Calculated properties

Calculations on Sc₂CuS (space group R3̄m) with the RPA on formation and cohesion (on r2SCAN's orbitals) yield a RPA energy of formation ΔEf of -1.03 eV/atom and an E_coh (RPA) of 4.50 eV/atom.

Calculations on TiPt₂ (space group Immm) with the RPA on formation and cohesion (on r2SCAN's orbitals) (remark: from hcp Ti) yield a RPA energy of formation ΔEf of -0.90 eV/atom.

With the RPA on formation and cohesion (on r2SCAN's orbitals), we obtain for V₃Mo₂Ru (space group Cmmm) a RPA energy of formation ΔEf of -0.24 eV/atom.

When ZrSiO4 (I41/amd) is measured, the formation enthalpy is -2033.4 kJ/mol (zircon, 298 K). With the RPA on formation and cohesion (on r2SCAN's orbitals), we obtain for zircon-type ZrSiO₄ (remark: from hcp Zr) a RPA energy of formation ΔEf of -3.41 eV/atom.

With the RPA on formation and cohesion (on r2SCAN's orbitals), we obtain for SrPdSb (space group Pnma) a RPA energy of formation ΔEf of -0.96 eV/atom and an E_coh (RPA) of 3.58 eV/atom.

With the RPA on formation and cohesion (on r2SCAN's orbitals), we obtain for Co₂NbGa (space group Fm3̄m) (remark: from ferromagnetic hcp Co) a RPA energy of formation ΔEf of -0.288 eV/atom.

With the RPA on formation and cohesion (on r2SCAN's orbitals), we obtain for TeSe2 (space group C2) a RPA energy of formation ΔEf of -0.01 eV/atom and an E_coh (RPA) of 2.33 eV/atom.

Calculations on ZrPt8 (space group I4/mmm) with the RPA on formation and cohesion (on r2SCAN's orbitals) (remark: from hcp Zr) yield a RPA energy of formation ΔEf of -0.544 eV/atom.

Calculations on AlSiCN (space group Pmn2₁) with the RPA on formation and cohesion (on r2SCAN's orbitals) yield a RPA energy of formation ΔEf of -0.93 eV/atom and an E_coh (RPA) of 5.82 eV/atom.

With the RPA on formation and cohesion (on r2SCAN's orbitals), we obtain for La₂B₄O₉ (space group P1̄) a RPA energy of formation ΔEf of -3.11 eV/atom.

Calculations on LaMg₂Pd (space group Cmcm) with the RPA on formation and cohesion (on r2SCAN's orbitals) yield a RPA energy of formation ΔEf of -0.52 eV/atom.

Calculations on RbYTe₂ (space group P6₃/mmc) with the RPA on formation and cohesion (on r2SCAN's orbitals) yield a RPA energy of formation ΔEf of -1.655 eV/atom.

Calculations on Ag₈Se (space group Cmmm) with the RPA on formation and cohesion (on r2SCAN's orbitals) yield a RPA energy of formation ΔEf of 0.00 eV/atom and an E_coh (RPA) of 2.70 eV/atom.

With the RPA on formation and cohesion (on r2SCAN's orbitals), we obtain for VP₂ (vanadium diphosphide) (space group C2/m) a RPA energy of formation ΔEf of -0.63 eV/atom.

Calculations on Ga₂AlN₃ (space group Imm2) with the RPA on formation and cohesion (on r2SCAN's orbitals) yield a RPA energy of formation ΔEf of -0.95 eV/atom and an E_coh (RPA) of 4.78 eV/atom.

Calculations on Zr2RhAu3 (space group P4mm) with the RPA on formation and cohesion (on r2SCAN's orbitals) (remark: from hcp Zr) yield a RPA energy of formation ΔEf of -0.66 eV/atom.

When Fe2O3 (R-3c) is measured, the formation enthalpy is -822.2 kJ/mol (trigonal, 293 K) and the cohesive energy is 2402 kJ/mol (atomisation enthalpy at 298 K, from tabulated formation and atomisation enthalpies, thermochemical cycle). Calculations on α-ferric oxide with the RPA on formation and cohesion (on r2SCAN's orbitals) yield a RPA energy of formation ΔEf of -1.70 eV/atom and an E_coh (RPA) of 4.86 eV/atom.

Calculations on KLiF2 (space group C2/c) with the RPA on formation and cohesion (on r2SCAN's orbitals) yield a RPA energy of formation ΔEf of -3.014 eV/atom.

With the RPA on formation and cohesion (on r2SCAN's orbitals), we obtain for CoNi3Si4 (space group P21/m) (remark: from ferromagnetic hcp Co) a RPA energy of formation ΔEf of -0.397 eV/atom.

Calculations on Ag₂MgSiTe₄ (space group I4̄2m) with the RPA on formation and cohesion (on r2SCAN's orbitals) yield a RPA energy of formation ΔEf of -0.34 eV/atom and an E_coh (RPA) of 2.86 eV/atom.

With the RPA on formation and cohesion (on r2SCAN's orbitals), we obtain for Ti₂InN MAX phase (remark: from hcp Ti and fcc In) a RPA energy of formation ΔEf of -1.09 eV/atom.

Calculations on Li₂MgGeTe₄ (space group I4̄) with the RPA on formation and cohesion (on r2SCAN's orbitals) yield a RPA energy of formation ΔEf of -0.75 eV/atom and an E_coh (RPA) of 2.87 eV/atom.

In experiments on As2S5 (amorphous), the formation enthalpy is -34.76 kcal/mol, or -0.2153 eV/atom (298 K). With the RPA on formation and cohesion (on r2SCAN's orbitals), we obtain for As₂S₅ (arsenic pentasulfide) (space group Fdd2) (remark: from grey As) a RPA energy of formation ΔEf of -0.07 eV/atom.

Calculations on ScTi₃N₄ (space group Cmmm) with the RPA on formation and cohesion (on r2SCAN's orbitals) (remark: from hcp Ti) yield a RPA energy of formation ΔEf of -1.84 eV/atom.

In experiments on Co2TiSi (Fm-3m), the formation enthalpy is -245 kJ/mol (give or take 0.018, at 298 K, by direct synthesis calorimetry). With the RPA on formation and cohesion (on r2SCAN's orbitals), we obtain for Heusler Co₂TiSi (remark: from ferromagnetic hcp Co and hcp Ti) a RPA energy of formation ΔEf of -0.539 eV/atom.

Calculations on L12 Pt₃In (space group Pm3̄m) with the RPA on formation and cohesion (on r2SCAN's orbitals) (remark: from fcc In) yield a RPA energy of formation ΔEf of -0.445 eV/atom.

Calculations on BaCa2Ti2H14 (space group I4/mmm) with the RPA on formation and cohesion (on r2SCAN's orbitals) (remark: from hcp Ti) yield a RPA energy of formation ΔEf of -0.51 eV/atom.

With the RPA on formation and cohesion (on r2SCAN's orbitals), we obtain for K₂P (space group R3̄m) a RPA energy of formation ΔEf of -0.36 eV/atom.

Calculations on La₂Ni (space group Pnma) with the RPA on formation and cohesion (on r2SCAN's orbitals) yield a RPA energy of formation ΔEf of -0.12 eV/atom.

Calculations on NaLaNb₂O₇ (space group I4̄m2) with the RPA on formation and cohesion (on r2SCAN's orbitals) yield a RPA energy of formation ΔEf of -2.97 eV/atom.

Calculations on zirconium carbosulfide MAX phase with the RPA on formation and cohesion (on r2SCAN's orbitals) (remark: from hcp Zr) yield a RPA energy of formation ΔEf of -1.55 eV/atom.

Calculations on zinc-blende GeSi (space group F-43m) with the RPA on formation and cohesion (on r2SCAN's orbitals) yield a RPA energy of formation ΔEf of 0.00 eV/atom and an E_coh (RPA) of 4.16 eV/atom.